Crystal; Space group; Theory; Remark; Result; lab value
AlIn5N2As3Sb; #1; PET-MAD-S 1.6 (machine-learned potential); -; "G_Hill 31.04 GPa; E_VRH 81.24 GPa; Γ-point frequency of the computational cell's topmost phonon branch 655.2 cm^-1; Poisson's ratio (Voigt–Reuss–Hill average) 0.309; vL (polycrystal) 4.400 km/s; polycrystalline transverse sound velocity 2.314 km/s"; -
bcc cobalt; -; MEAM (force field); -; "G_Hill 79.22 GPa; E_VRH 209.6 GPa; elastic constant C11 240.7 GPa; elastic constant C12 174.9 GPa; elastic constant C44 140.7 GPa; Poisson's ratio (Voigt–Reuss–Hill average) 0.323"; "Co (P63/mmc): Young's modulus 211 GPa (in tension); Co (hexagonal, P63/mmc): Poisson's ratio 0.31; Co (ε, hexagonal, P63/mmc): shear modulus 76 GPa"
Co4NiSi10; #166; MACE-MPA-0 (machine-learned potential); -; "G_Hill 68.75 GPa; E_VRH 183.9 GPa; elastic constant C11 305.9 GPa; elastic constant C12 141.5 GPa; elastic constant C13 118.2 GPa; elastic constant C33 328.2 GPa"; -
Sn3Ge3N8; #174; SevenNet-l3i5 (machine-learned potential); -; "G_Hill 51.56 GPa; E_VRH 134.4 GPa; elastic constant C11 180.5 GPa; elastic constant C12 91.62 GPa; elastic constant C13 57.20 GPa; elastic constant C33 256.1 GPa"; -
Cd3HgS4; P-43m; GGA-PBE; -; "G_Hill 16.93 GPa; E_VRH 46.56 GPa; enthalpy of mixing ΔH_mix from the F-43m end members HgS and CdS -1.120 meV atom⁻¹; polycrystalline transverse sound velocity 1.778 km/s; Debye temperature derived from elastic moduli 202.1 K"; -
SnGeSi6; #8; GGA-PBEsol; -; "G_Hill 52.83 GPa; E_VRH 130.4 GPa; enthalpy of mixing ΔH_mix from the C2/m end members GeSi3 and SnSi3 2.867 meV atom⁻¹; Poisson's ratio (Voigt–Reuss–Hill average) 0.234; empirical Vickers hardness estimate 7.978 GPa; vL (polycrystal) 6.670 km/s"; -
V2NbWO8; Imm2; PET-OMat-S (machine-learned potential); doubtful: it relaxed to a cell whose proportions differ from the given one's by over 8%; "G_Hill 82.31 GPa; E_VRH 217.2 GPa; Γ-point frequency of the computational cell's topmost phonon branch 789.4 cm^-1"; -
cubic strontium titanate; -; rigid-ion Morse (force field); -; "G_Hill 96.33 GPa; E_VRH 242.9 GPa; elastic constant C11 255.2 GPa; elastic constant C12 125.9 GPa; elastic constant C44 125.9 GPa"; shear modulus 112.8 GPa (pulse-echo ultrasonics at ambient conditions), Young's modulus 267 GPa, C11 311.6 GPa (cubic perovskite, single crystal, 295 K, resonant ultrasound spectroscopy), C12 102 GPa (cubic, single crystal, 298 K), C44 124 GPa (single crystal)
Mg4TeSSe2; #121; PET-MAD-S 1.6 (machine-learned potential); -; "G_Hill 17.53 GPa; E_VRH 46.72 GPa; Γ-point frequency of the computational cell's topmost phonon branch 325.7 cm^-1; enthalpy of mixing ΔH_mix from the P-4m2 end members Mg2SSe and Mg2TeSe 3.108 meV atom⁻¹; Poisson's ratio (Voigt–Reuss–Hill average) 0.333; vL (polycrystal) 4.687 km/s"; -
Cs4Sn3PbBr12; #229; PET-OMat-S+D3(BJ) (machine-learned potential); -; "G_Hill 9.01 GPa; E_VRH 23.72 GPa; Γ-point frequency of the computational cell's topmost phonon branch 165.5 cm^-1; Poisson's ratio (Voigt–Reuss–Hill average) 0.316; vL (polycrystal) 2.805 km/s; polycrystalline transverse sound velocity 1.455 km/s"; -
Cs2MgTiBr6; #164; PET-OMat-S (machine-learned potential); -; "G_Hill 4.53 GPa; E_VRH 12.07 GPa; Γ-point frequency of the computational cell's topmost phonon branch 265.1 cm^-1; Poisson's ratio (Voigt–Reuss–Hill average) 0.332; vL (polycrystal) 2.153 km/s; polycrystalline transverse sound velocity 1.079 km/s"; -
InBNSb; #156; PET-OMAD-S (machine-learned potential); -; "G_Hill 41.71 GPa; E_VRH 109.2 GPa; elastic constant C11 171.7 GPa; elastic constant C12 66.03 GPa; elastic constant C13 42.31 GPa; elastic constant C33 217.8 GPa"; -